Calculated properties

rev-vdW-DF2 run on CoCu2 (space group Fm-3m) finished: net spin moment = 0.56 Bohr magnetons per atom
r²SCAN run on Cs2TeI6 (space group Fm-3m), (111) surface, 20.1 Å film finished: theoretical electronic band gap = 1.71 eV; vs observed: bulk Cs2TeI6 (Fm-3m): optical gap 1.59 eV (UV-vis reflectance)
optB88-vdW run on tetragonal Ni3S4 (space group I4_1/amd), nickel-site magnesium (4-fold site), site fraction 1/12 (remark: doubtful: it includes the strain energy of another functional's geometry) finished: energy of substitution = -0.91 eV
PET-OMAD-S (machine-learned potential) run on monoclinic Ga2S3 (space group Cc) finished: mean atomic volume = 21.3 Å³ per atom; vs observed: volume 21.34 Å³/atom (294 K, diffraction)